With DFT-PBEsol, we obtain for α-quartz-type CO$_{2}$ a lowest zone-center optical phonon frequency (negative if imaginary) of 197.7 cm-1 and an average high-frequency dielectric constant of 3.485.
With PET-OMat-S (machine-learned potential), we obtain for ZrHf3Si4 (Pmm2) a volume of 17.9 Å^3/atom.
With DFT-PBE, we obtain for ZrCrMn (Amm2) a volume of 14.8 Å^3/atom.
Calculations on Li$_{2}$CaSi (P4/mmm) (P4/mmm configuration, 33% heteroatomic pairs) with DFT-PBE yield a theoretical density of 1.624 g/cm3 and an average nearest-neighbor distance ⟨d$_{NN}$⟩ of 2.767 Å.
Calculations on Ti$_{4}$TaGa$_{4}$Al (C2/m) (-2% strain applied along the [001] axis) with DFT-PBE yield an electronic density of states near the Fermi level (within about 0.2 eV) of 0.677 states/eV per atom, an E(ε) − E(0) of 3.486 meV/atom and a uniaxial stress σ (positive in tension) of -3.122 GPa.
With DFT-PBEsol, we obtain for GeSiO4 (P-421m) (+1.2% biaxial strain in the (100) plane) a hole conductivity effective mass (directional harmonic mean) of 1.300 m₀ and an average in-plane normal stress (+ tensile, − compressive) of 5.739 GPa.
Calculations on BiPO$_{2}$Se$_{2}$ (Cmmm) with MACE-MPA-0 (machine-learned potential) yield a volume of 19.4 Å^3/atom.
Calculations on wurtzite MgO (P63mc) with rigid-ion Morse (force field) yield a volume of 12.1 Å^3/atom. In the lab, MgO (Fm-3m) shows a volume of 9.34 Å³/atom (diffraction).
With DFT (LDA), we obtain for ordered AlP$_{0.25}$As$_{0.75}$ (Cc) (remark: doubtful: it includes the strain energy of another functional's geometry) an E$_{f}$ of -0.49 eV/atom.
With GFN1-xTB (tight binding), we obtain for TiMo$_{2}$NbS$_{8}$ (P3m1) ((0001)-plane biaxial strain: +2%, cell clamped out of plane) an electronic density of states near the Fermi level (within about 0.4 eV) of 0.460 states/eV per atom, an E(ε) − E(0) of 7.646 meV/atom and an average in-plane normal stress (+ tensile, − compressive) of 3.303 GPa.
With HSE03, we obtain for AuCu$_{2}$Cl$_{3}$ (P3m1) a calculated E$_{g}$^dir of 1.164 eV.
Calculations on Sn$_{2}$PtS$_{5}$Se (P3m1) with r2SCAN+rVV10 yield an electron effective mass m* of 0.38 m₀.
Calculations on CsBa$_{2}$PCl$_{2}$ (P$\bar{6}$m2) with RPBE yield an electron effective mass m* of 0.58 m₀.
With LAK, we obtain for Ir (Im-3m) an electronic density of states near the Fermi level (within about 0.2 eV) of 1.084 states/eV per atom, an avg. Fermi velocity v$_{F}$ of 6.343 10⁵ m/s, a spin polarization near the Fermi level of -34.58 % and a maximum local spin moment of 1.338 μ_B.
With rev-vdW-DF2, we obtain for ordered GaTe$_{0.5}$Se$_{0.5}$ (P6$_{3}$mc) an E$_{f}$ of -0.42 eV/atom.
Calculations on PbGe$_{5}$ (P2$_{1}$) (biaxially strained by +1% in the (001) plane) with DFT-PBEsol (remark: doubtful) yield an E(ε) − E(0) of 1.248 meV/atom.
With MACE-MPA-0 (machine-learned potential), we obtain for AgIn (Pm$\bar{3}$m) a ΔE relative to P4mm of 12.28 meV/atom.
Calculations on anti-NiAs-type NbN (biaxially strained by +0.8% in the (0001) plane) with MACE-MPA-0 (machine-learned potential) yield a volume of 11.0 Å^3/atom. Measurements on unstrained NbN (P63/mmc) find a volume of 10.55 Å³/atom (diffraction).
Calculations on a sheet of Hf2SSe3 (+1.5% biaxial strain in its plane) with DFT-PBEsol yield an ionization potential of 5.93 eV.
Calculations on Na3As-type Li$_{3}$P (biaxially strained by +3% in the (0001) plane) with DFT-PBEsol yield a cell length a of 4.356 Å, a c of 7.543 Å, a theoretical density of 1.387 g/cm3, an average nearest-neighbor distance ⟨d$_{NN}$⟩ of 2.510 Å, a minimum first-shell coordination distance d$_{min}$ of P of 2.508 Å and a longest center-to-vertex distance in the P coordination polyhedron of 2.815 Å. In experiments on unstrained Li3P (hP8, P63/mmc), a = 4.27 Å. In experiments on unstrained Li3P (hexagonal, P63/mmc), the density is 1.43 g/cm³.
Calculations on MgSnN$_{2}$ (P3m1) with PET-OMAD-S (machine-learned potential) (remark: without LO-TO splitting) yield a highest phonon wavenumber at q = 0 (without LO–TO splitting) of 658 cm-1.
Calculations on wurtzite CdS (P63mc) with DFT-PBEsol yield a volume of 24.8 Å^3/atom. When it is measured, the volume is 25.12 Å³/atom (diffraction).
With PBEsol+D3, we obtain for Mg2CdSnO4 (Pm) (at 4 GPa) (remark: doubtful: the cells may differ in a second way, such as a distortion that only some of them made, so their differences needn't come from the stated change) a hole conductivity effective mass (directional harmonic mean) of 0.579 m₀.
Calculations on SnSi2O6 (C222) with BLYP yield a calculated band gap of 3.00 eV.